Crystal  Symmetry  Case  expt.  Theory  Mean atomic volume [Å^3/atom]
rhombohedral Cu₃K₂RbP₂  R3̄m  -  -  r2SCAN meta-GGA  24
monoclinic MnMg₂I₆  C2/m  -  -  rVV10  34
orthorhombic B₄P₂AsSb  Amm2  -  -  r2SCAN meta-GGA  14
hexagonal CuYAs  P6₃/mmc  -  -  r2SCAN+rVV10  19
rhombohedral RuLa₂Se  R3̄m  -  -  DFT (PBEsol)  27
orthorhombic CaSrBa₂Te₄  Cmmm  -  -  PBEsol+D3(BJ)-ATM  36
rhombohedral CrMo₃Zr₂  R3̄m  -  -  HSE06 hybrid DFT  17
MoSn2Se6  C2/m  -  -  DFT-LDA  23
hexagonal GaNb₄C₂P  P6̄m2  -  -  r2SCAN meta-GGA  14
monoclinic CSi₃  P2/m  -  -  PET-OMat-S (machine-learned potential)  15
antifluorite dilithium telluride  -  -1% biaxial strain in the (001) plane  unstrained Li2Te (Fm-3m): volume 22.93 Å³/atom (diffraction)  r2SCAN meta-GGA  23
cubic platinum ditelluride  Fd3̄m  -  PtTe2 (P-3m1): volume 24.43 Å³/atom (diffraction)  MS-B86bl  30